When dicalcium nitride (Ca2N) [R-3m] is calculated with PET-OMat-S (machine-learned potential), the volume is 23.8 Å³/atom. When it is measured, the volume is 24.02 Å³/atom (298 K, diffraction). We ran LDA on a (010) film of Ba2AlAs (about 8 Å thick (on the ordered crystal's own axes), with Sn for the outermost Al) and found that its theoretical band gap is 0.00 eV. We ran SCC-DFTB (tight binding) on the (1 1 1) surface plane of 3C-silver (film 4.8 angstroms in thickness) and found that its surface energy is 1.03 J/m2. In experiments on Ag (Fm-3m), the mean surface energy is 1.086 J/m². When a sheet of cobalt bromide (CoBr2) is calculated with PBEsol, the work function is 5.72 eV. We ran LDA on Mg2HfGeO6 [Cm] and found that its theoretical band gap is 2.99 eV. We ran LDA on neutral V_{Ge} (site 3 of 4) in ordered Si0.5Ge0.5 [Pm] (Ge-rich case, periodic cell with 32 atoms) (remark: doubtful: it includes the strain energy of another functional's geometry) and found that its formation energy is 3.32 eV. When the (0 0 1) surface plane of CrGeTe2 [Pnnm] (film 6.1 angstroms in thickness) is calculated with PBEsol, the mean distance to the nearest neighbour is 2.783 Å, the distance between the film's outermost nuclei is 4.102 Å and the shortest distance between two atoms is 2.740 Å. When the (1 1 0) surface plane of ordered Ge0.5Si0.5O2 [I4_1md] (film 4.3 angstroms in thickness) is calculated with PBEsol, the surface energy is 1.05 J/m2.